Task: estimate the DSH result for C₄H₁₀N₄O₂ in P2₁/c, #14.
Answer: computed direct gap Eg,dir 7.993 eV

Task: estimate the optB86b-vdW result for Mg14Si5O24 in Pbam.
Answer: computed direct gap Eg,dir 5.082 eV

Q: What does HISS give for LiIrPb₂O₆ (lithium iridium lead oxide) in R3, #146 (remark: doubtful)?
A: The computed direct gap Eg,dir is 0.741 eV.

In the lab, unstrained HfO2 (monoclinic, P21/c) shows a smallest direct gap of 5.61 eV (powder, 300 K, diffuse reflectance).
Task: estimate the r2SCAN result for HfO₂ (hafnium oxide) in Pbcn, #60 (+1.5% uniaxial strain along [001]).
Answer: computed direct gap Eg,dir 5.288 eV

Q: What does AM05 give for H-type lanthanum disilicate in P1̄, #2?
A: The computed direct gap Eg,dir is 4.801 eV.

Q: What does PBEsol give for LaY4LuO9 in Cm?
A: The computed direct gap Eg,dir is 3.881 eV.

Task: estimate the revTPSS result for TlPbIBr2 in Cmc21.
Answer: computed direct gap Eg,dir 2.668 eV

In the lab, BaO (NaCl type, Fm-3m) shows a smallest direct gap of 3.98 eV (single crystal, 2 K, direct gap at X point).
Task: estimate the LDA result for NiAs-type barium oxide.
Answer: computed direct gap Eg,dir 2.369 eV